Simulation summary

MgHf2O5 in Cmcm, (001) surface, 10.5 Å film
functional: r2SCAN
ionization potential (IP): 5.69 eV

orthorhombic CoCuSi2 in Pmc2_1
functional: AM05
density of states within about 0.2 eV of the Fermi energy: 0.298 states/eV per atom

monoclinic LaYNb2O8 in C2, neutral Nb_i, 24 atoms per supercell
functional: revPBE
calculated largest gap near E_F: 2.254 eV
calculated occupied-unoccupied gap: 0.175 eV

orthorhombic Nb2O5 (niobium pentoxide) in Pmmn, (010) facet, d_slab = 12.9 Å
functional: PBEsol
nearest-neighbor distance averaged over all atoms: 1.865 angstrom
height difference between the highest and lowest nuclei in the film: 10.97 angstrom
separation of the closest pair of atoms: 1.791 angstrom

Na in Im-3m
functional: PBE
Poisson's ratio from the Hill-averaged bulk and shear moduli: 0.301
measured: Poisson's ratio = 0.32 (bcc, polycrystal, derived from measured elastic moduli)

(001)-oriented monoclinic CsSbO2 surface in C2/c, d_slab = 9.4 Å
functional: HSE06@PBE
calculated smallest direct gap: 3.493 eV

(110)-oriented zincblende gallium antimonide surface, d_slab = 17.6 Å
functional: TPSS
calculated smallest direct gap: 0.472 eV
measured: bulk GaSb (zinc blende, F-43m): band gap = 0.73 eV (300 K, direct)

monoclinic PbGeSi6C6Sn2 in Pm, 2D sheet, 1L
functional: MACE-MPA-0 (machine-learned potential)
remark: doubtful: it includes the strain energy of another functional's geometry
E_f: 0.24 eV per atom

(101)-oriented tetragonal PtSi4 surface in P4/nbm, d_slab = 5.4 Å
functional: PBE
remark: doubtful
density of states within about 0.2 eV of the Fermi energy: 0.363 states/eV per atom

(001)-oriented bcc iron surface in Im-3m, d_slab = 9.8 Å
functional: optB88-vdW
electron work function: 4.27 eV
measured: work function = 4.4 eV ((001) face, approximate value)

cubic Zr2AuSe4 in Fd-3m
functional: PBE
remark: doubtful
density of states within about 0.4 eV of the Fermi energy: 0.403 states/eV per atom

HfPtSi in Pnma
functional: PET-OMat-S (machine-learned potential)
atomic volume: 16.2 Å³/atom
measured: volume = 15.91 Å³/atom (diffraction)

rhombohedral PtTe in R-3m, 2D sheet, N = 4 layers
functional: r2SCAN+rVV10
density of states within about 0.2 eV of the Fermi energy: 0.451 states/eV per atom

monoclinic NiCu2Au in P2/m
functional: PBEsol
density of states within about 0.4 eV of the Fermi energy: 0.606 states/eV per atom

monoclinic MgPt2Al in P2_1
functional: PBEsol
lowest zone-centre optic mode frequency (negative when imaginary): 72.80 cm⁻¹

orthorhombic Ta2O5 (tantalum pentoxide) in Cmmm, (010) facet, d_slab = 13.0 Å
functional: HSE06@PBE
ionization potential (IP): 6.83 eV

(010)-oriented monoclinic GaAlSb2 surface in Cm, d_slab = 5.6 Å
functional: PBE
density of states within about 0.2 eV of the Fermi energy: 0.363 states/eV per atom

Sn3Si2GeO12 in P2
functional: r2SCAN+D3(BJ)
remark: doubtful: it includes the strain energy of another functional's geometry
enthalpy of mixing ΔH_mix from the P2 end members SnSiO4 and SnGeO4: 3.411 meV/atom

(100)-oriented monoclinic NiCu5 surface in C2/m, d_slab = 4.1 Å
functional: r2SCAN
density of states within about 0.2 eV of the Fermi energy: 0.407 states/eV per atom

hexagonal Sr2Ag5Zn5 in P6mm, Pd_Ag (6-fold site), 20% Pd doping
functional: r2SCAN
remark: doubtful
density of states within about 0.4 eV of the Fermi energy: 0.450 states/eV per atom

β-Ga2O3 in C2/m, P substituting for O (site 1 of 3), 1 in 18
functional: SevenNet-0 (machine-learned potential)
substitutional energy: 5.77 eV

trigonal Pt4Se5Te3 in P3m1, Bi_Se (site 3 of 5), 20% Bi doping
functional: r2SCAN
density of states within about 0.4 eV of the Fermi energy: 0.317 states/eV per atom

Na2Mg2SbP in Cm
functional: BLYP
remark: doubtful: it includes the strain energy of another functional's geometry
E_f: -0.57 eV per atom

(10-10)-oriented rhombohedral ScInN2 surface in R-3m, d_slab = 4.7 Å
functional: PBEsol
surface formation energy: 2.47 J/m2

ZrAgGe in I4/mmm, (001) surface, 14.3 Å film
functional: PBEsol
electron work function: 3.61 eV

tetragonal Fe5CoRhPd3 in P4mm
functional: r2SCAN+rVV10
net magnetization: 1.95 μB per atom

(100)-oriented O'3-sodium nickel oxide surface, d_slab = 5.0 Å
functional: SevenNet-l3i5 (machine-learned potential)
surface formation energy: 1.09 J/m2

rhombohedral GeSi4C4Sn in R3m, B_C (site 3 of 4), 25% B doping
functional: PBEsol
density of states within about 0.4 eV of the Fermi energy: 0.133 states/eV per atom

rhombohedral AgNbO3 (silver niobate) in R-3
functional: PBE
directionally averaged hole effective mass (harmonic mean): 2.269 m0

(100)-oriented tetragonal CaMnSi surface in P4/nmm, d_slab = 7.9 Å
functional: PBE
density of states within about 0.2 eV of the Fermi energy: 0.578 states/eV per atom
spin polarization near the Fermi level: 5.92 %
largest atomic spin magnetic moment: 2.667 μ_B

monoclinic GaAlSbAs in Cm
functional: SevenNet-0+D3(BJ) (machine-learned potential)
bulk modulus B_0: 57 GPa

trigonal TiSiC2 in P3m1, Nb_Ti (site 2 of 3), on 1 of 9 sublattice sites
functional: PBE
cell parameter a: 3.206 angstrom
c lattice constant: 16.05 angstrom
mean dopant-site bond length (CN = 4): 2.055 angstrom
relative variation of the volume per atom: 0.560 %